Computed values

r2SCAN meta-GGA gives GeSi₂ in Imma (under 2 GPa) (remark: without LO-TO splitting) a highest zone-center phonon of 516 cm⁻¹. SevenNet-l3i5 (machine-learned potential) gives La₂Ni₃Sn intermetallic in P-6m2 (remark: without LO-TO splitting) a highest zone-center phonon of 243 cm⁻¹. DFT (PBEsol) gives the yttrium scandium aluminum nitride Y₂Sc₂AlN₅ in R-3m (remark: without LO-TO splitting) a highest zone-center phonon of 645 cm⁻¹. GFN1-xTB (tight binding) gives the indium gallium aluminum phosphide In₂GaAlP₄ in Pm (-2% [010] uniaxial strain) (remark: without LO-TO splitting) a highest zone-center phonon of 382 cm⁻¹. DFT (PBEsol) gives Zr₂InAl intermetallic in P4/mmm ((100) in-plane biaxial strain of +1%) (remark: without LO-TO splitting) a highest zone-center phonon of 300 cm⁻¹. HSE06 hybrid DFT predicts that MoWAl in Cmcm (remark: without LO-TO splitting) has a highest zone-center phonon of 361 cm⁻¹. HSE06 hybrid DFT gives MgPtPdSn in F-43m (remark: without LO-TO splitting) a highest zone-center phonon of 249 cm⁻¹. optB88-vdW gives LiScRhSb in F-43m (remark: without LO-TO splitting) a highest zone-center phonon of 361 cm⁻¹. DFT (PBEsol) predicts that CrFe₄Ni intermetallic in F-43m (remark: doubtful; without LO-TO splitting) has a highest zone-center phonon of 416 cm⁻¹. SevenNet-l3i5 (machine-learned potential) predicts that Hf₂VCN₂ in Imm2 (remark: not the ground state; without LO-TO splitting) has a highest zone-center phonon of 588 cm⁻¹. PET-OMat-S (machine-learned potential) predicts that LuMgNO in P4/mmm (remark: without LO-TO splitting) has a highest zone-center phonon of 517 cm⁻¹. HSEsol gives CaTi₂Pt₂ intermetallic in I4/mmm (constrained to the CaZr₂Pt₂ lattice) (remark: without LO-TO splitting) a highest zone-center phonon of 238 cm⁻¹. PET-OMat-S (machine-learned potential) predicts that ScNi₄Ag intermetallic in F-43m (constrained to the NdNi₄Ag lattice) (remark: without LO-TO splitting) has a highest zone-center phonon of 271 cm⁻¹. r2SCAN meta-GGA predicts that delafossite copper indium oxide (+1.5% [11-20] uniaxial strain, lateral dimensions fixed) (remark: without LO-TO splitting) has a highest zone-center phonon of 661 cm⁻¹. Experiment gives unstrained CuInO2 (3-layer polytype, R-3m) a highest zone-centre phonon of 678 cm⁻¹ (powder, Raman). r2SCAN meta-GGA predicts that the lanthanum titanium magnesium carbide LaTi₂MgC in P4/mmm (remark: doubtful: the cells may be in different spin or electronic states, so their differences needn't come from the stated change; without LO-TO splitting) has a highest zone-center phonon of 500 cm⁻¹. r2SCAN meta-GGA predicts that Sr₂Bi₂O₂S₃ in C2/m (remark: without LO-TO splitting) has a highest zone-center phonon of 581 cm⁻¹. DFT-LDA gives the lanthanum cobalt hydride LaCoH₆ in R-3m (remark: without LO-TO splitting) a highest zone-center phonon of 1951 cm⁻¹. GFN1-xTB (tight binding) predicts that the tin silicide Sn₅Si₃ in Cm (remark: without LO-TO splitting) has a highest zone-center phonon of 358 cm⁻¹. DFT-LDA predicts that the hafnium platinum sulfide HfPtS₄ in P-3m1 ((0001) in-plane biaxial strain of +1%) (remark: without LO-TO splitting) has a highest zone-center phonon of 336 cm⁻¹. r2SCAN+D3(BJ) gives Sr₂SCl₂ in R-3m (constrained to the Sr₂SBr₂ lattice) (remark: without LO-TO splitting) a highest zone-center phonon of 237 cm⁻¹. r2SCAN meta-GGA gives CdHg4Se5 in Imm2 (remark: without LO-TO splitting) a highest zone-center phonon of 181 cm⁻¹. r2SCAN meta-GGA predicts that Pd₄InGaAl₄ intermetallic in C2/m (under 6 GPa) (remark: without LO-TO splitting) has a highest zone-center phonon of 359 cm⁻¹. r2SCAN meta-GGA gives platinum monosulfide in P4₂/mmc (remark: without LO-TO splitting) a highest zone-center phonon of 474 cm⁻¹. DFT (PBEsol) gives MnCoNiSn intermetallic in F-43m (constrained to the MnCoNiAl lattice) (remark: without LO-TO splitting) a highest zone-center phonon of 298 cm⁻¹. DFT (PBEsol) gives Na5PS in P4/mmm (remark: without LO-TO splitting) a highest zone-center phonon of 237 cm⁻¹. r2SCAN+D3(BJ) gives hafnium ditelluride in R-3m (remark: without LO-TO splitting) a highest zone-center phonon of 182 cm⁻¹. r2SCAN meta-GGA predicts that hcp nickel in P6₃/mmc (+3% [1-100]/[11-20] shear strain) (remark: without LO-TO splitting) has a highest zone-center phonon of 289 cm⁻¹. r2SCAN meta-GGA gives AuAg₃ intermetallic in I4/mmm ((001) in-plane biaxial strain of -2%) (remark: without LO-TO splitting) a highest zone-center phonon of 158 cm⁻¹. r2SCAN meta-GGA predicts that YAg2Al3 in P6/mmm (remark: without LO-TO splitting) has a highest zone-center phonon of 427 cm⁻¹. rev-vdW-DF2 predicts that PdSe₂Br₆ in P-1 (under 4 GPa) (remark: without LO-TO splitting) has a highest zone-center phonon of 270 cm⁻¹. DFT-LDA predicts that the lead mercury tin selenide Pb₂HgSnSe₄ in P2/m (remark: without LO-TO splitting) has a highest zone-center phonon of 150 cm⁻¹. r2SCAN+D3(BJ) gives In3GaSe4 in R3m (+1.6% uniaxial strain along [11-20], other dimensions held) (remark: without LO-TO splitting) a highest zone-center phonon of 259 cm⁻¹.